DFT results

Compound; Space group; Functional; Result; measured
tetragonal InTe; -; r²SCAN; formation energy -0.4 eV per atom; formation enthalpy -17.2 kcal/mol (298 K)
Na5Fe4O8; P1, triclinic; r2SCAN+rVV10; "largest atomic moment 3.53 μB; magnetisation 0.05 T; lead of parallel spins over the best other order -252.3 meV per magnetic atom"; -
PaUTc2; Fm-3m, cubic; GGA-PBE; formation energy 0.0 eV per atom; -
UO2Cl2; Pnma; GGA-PBE; magnetic moment 0.0 μB per atom; -
Cs2CrCl6; Fm-3m, cubic; r2SCAN+U+rVV10; volume 28 Å³ per atom; -
La2Fe2N5; P4/mmm, tetragonal; r²SCAN; magnetic moment 0.0 μB per atom; -
Ni3Al3Si4; I4mm, tetragonal; r²SCAN; volume 13 Å³ per atom; -
CsRuO3; P63/mmc; a learned potential, on a structure that the potential relaxed and DFT didn't; "volume by a learned potential, on a structure that it relaxed and DFT didn't 17.13 Å³ per atom; formation energy by a learned potential, on a structure that it relaxed and DFT didn't -1.282 eV per atom; energy above rivals by a learned potential, on a structure that it relaxed and DFT didn't 23 meV per atom"; -
CsNa3TiS4; P-43m, cubic; an optimally tuned hybrid (PBE-based); "tuned share of exact exchange at short range 35.1 %; spread of the Wannier function that it's tuned on 6.71 Å²"; -
RbFeBeAs2; Cccm, orthorhombic; r2SCAN+rVV10; "largest atomic moment 3.00 μB; magnetisation 0.00 T; lead of parallel spins over the best other order -339 meV per magnetic atom"; -
Mg(OH)2; Fdd2, orthorhombic; rVV10; density 2.55 g/cm³; Mg(OH)2 (brucite, P-3m1): density 2.4 g/cm³
NaPbBiCl6; P-6; DD-RSH-CAM with spin-orbit coupling; theoretical excess of the least direct gap over the band gap by DD-RSH-CAM 0.05 eV; -
WCS; Pmmn; r2SCAN+rVV10; formation energy 0.2 eV per atom; -
BaCd2P2; P-3m1, trigonal; r2SCAN+rVV10; "density 5.56 g/cm³; cohesive energy 3.15 eV/atom"; -
Sm2Mg5Ni2Cd; C2/m, monoclinic; r²SCAN; volume 21 Å³ per atom; -
V2O5; P4/nmm; r2SCAN+U; volume 13 Å³ per atom; V2O5 (Pmmn): volume 12.80 Å³/atom (292 K, diffraction)
Mg3TeSe2; R3m, rhombohedral; HSEsol; theoretical band gap 2.5 eV; -
B2S2O9; C2, monoclinic; r2SCAN+rVV10; formation energy -1.8 eV per atom; -
MgTiN2; P3m1, trigonal; GGA-PBE; "density 3.75 g/cm³; cohesive energy 5.50 eV/atom"; -
KVF3; P63/mmc, hexagonal; r2SCAN+U; "largest atomic moment 2.20 μB; magnetisation 0.00 T; lead of parallel spins over the best other order -96 meV per magnetic atom"; -
Li3VO4; I-42m, tetragonal; r²SCAN; Bader charge of O -1.23 e; -
Rb4BiO3I; P3m1, trigonal; r2SCANh; "theoretical least direct gap 3.85 eV; density 4.29 g/cm³; energy above competing phases 32 meV/atom"; -
RbAg3Te2; P-1, triclinic; r2SCAN+rVV10; volume 28 Å³ per atom; RbAg3Te2 (C2/m): volume 28.47 Å³/atom (diffraction)
NiFeN; P4/mmm, tetragonal; r²SCAN; "density 7.31 g/cm³; energy above competing phases 96 meV/atom; cohesive energy 4.73 eV/atom; states at Fermi level 0.58 per eV per atom"; -